DFT (LDA) run on Y2H2BrI3 (P3m1, #156), neutral Y vacancy (site 1 of 2), 32-atom cell finished: largest spin moment on one atom = 0.082 μB
DFT (PBEsol) run on V3GaO8 (P1, #1) finished: largest spin moment on one atom = 0.718 μB
DFT (r2SCAN) run on Ca2NBr (R-3m), neutral Ca vacancy, 28-atom cell (remark: doubtful) finished: largest spin moment on one atom = 0.418 μB
DFT (PBEsol) run on Ba2FeBiO6 (Fm-3m, #225), (1 1 0) face, 11.7 Å film (remark: not the ground state) finished: largest spin moment on one atom = 2.343 μB, density of states within about 0.2 eV of the Fermi level = 0.060 states/eV per atom, spin polarisation near the Fermi level = 69.91 %
HISS run on BaOsF6 (R-3m), (11-20) surface, 11.3 Å film finished: largest spin moment on one atom = 1.256 μB
DFT (r2SCAN) run on In8Al15GeP24 (R3, #146) finished: largest spin moment on one atom = 0.148 μB
DFT (r2SCAN) run on AgCoF4 (Cmmm), (010) surface, 7.2 Å film (remark: not the ground state) finished: largest spin moment on one atom = 3.126 μB
DFT (r2SCAN) run on Tl2MnCl2Br4 (I4/mmm) finished: largest spin moment on one atom = 3.092 μB
DFT (r2SCAN) run on Ba3HfTiMnO9 (P3m1, #156) finished: largest spin moment on one atom = 2.623 μB
DFT (LDA) run on ScCrS3 (R-3, #148) finished: largest spin moment on one atom = 2.813 μB
rVV10 run on AuCoF6 (P-1, #2), 2D slab, 2 layers finished: largest spin moment on one atom = 2.851 μB
N12 run on Fe2TiO5 (ferric titanate) (C2/c, #15) finished: largest spin moment on one atom = 3.489 μB
rVV10+SOC run on NpI3 (neptunium triiodide) (Cmcm, #63), 2D slab, 1 layer finished: largest spin moment on one atom = 3.711 μB, largest orbital moment on one atom, in size = 3.068 μB
vdW-DF-cx run on NiWO4 (P21/c), (010) surface, 7.0 Å film finished: largest spin moment on one atom = 1.544 μB
hybrid DFT (HSE06) run on Sr3Cr2O8 (R-3m, #166) finished: largest spin moment on one atom = 1.051 μB
vdW-DF2 run on CuCrO2 (cuprous chromite) (Cmcm, #63) finished: largest spin moment on one atom = 2.646 μB; vs experimental value: CuCrO2 (R-3m): ordered moment 2.8 μB (single crystal, for Cr, 5 K, neutron diffraction)
DFT (r2SCAN) run on HfCrRuAl (F-43m) finished: largest spin moment on one atom = 3.201 μB
v2-sregTM run on KYIn2Cl6 (R3), neutral In vacancy (site 2 of 2), 30-atom cell (remark: doubtful: the moment doesn't fit the electron count, so bands are partly filled on this k-mesh) finished: largest spin moment on one atom = 0.426 μB
DFT (PBEsol) run on FrCrSe2, (11-20) film, about 8 Å thick (on the ordered crystal's own axes), with Cs for the outermost Fr finished: largest spin moment on one atom = 3.070 μB
HISS run on HfVO4 (P2_1/c, #14) finished: largest spin moment on one atom = 0.848 μB
HSEsol run on MnZnF4 (P2_1/c, #14), (0 1 0) face, 9.6 Å film (remark: not the ground state) finished: largest spin moment on one atom = 4.652 μB
DFT (r2SCAN) run on NiTaO4 (I4_1md, #109), (1 1 0) face, 11.6 Å film finished: largest spin moment on one atom = 1.057 μB
DFT (PBEsol) run on O3-sodium cobalt oxide, (11-20) face, 8.7 Å film finished: largest spin moment on one atom = 2.514 μB
DFT (r2SCAN) run on Cu2ZnO4 (I41/amd) (remark: not the ground state) finished: largest spin moment on one atom = 1.029 μB
HISS run on AgCuF6 (R-3, #148), (10-10) face, 6.1 Å film finished: largest spin moment on one atom = 1.235 μB
r2SCAN+rVV10 run on ReOCl4 (I4, #79) finished: largest spin moment on one atom = 0.384 μB
hybrid DFT (HSE06) run on Mn2SnF6 (P-31m), (11-20) surface, 5.5 Å film finished: largest spin moment on one atom = 4.329 μB
DFT (PBEsol) run on YBr3 (yttrium bromide), neutral Br vacancy in a sheet, 32-atom cell (remark: doubtful: the cell's symmetry or starting geometry may have kept it from a lower structure) finished: largest spin moment on one atom = 0.119 μB
DFT (PBEsol) run on Ca2RhF8 (C2/m, #12), (0 0 1) face, 8.5 Å film finished: largest spin moment on one atom = 0.567 μB
HSE12s run on Ba3NbFe2O9 (P-3m1, #164) finished: largest spin moment on one atom = 4.164 μB
TASK run on K2SrNiN6O12 (Fm-3, #202) finished: largest spin moment on one atom = 1.492 μB
sX-LDA run on NaNdSe2 (R-3m, #166) finished: largest spin moment on one atom = 2.715 μB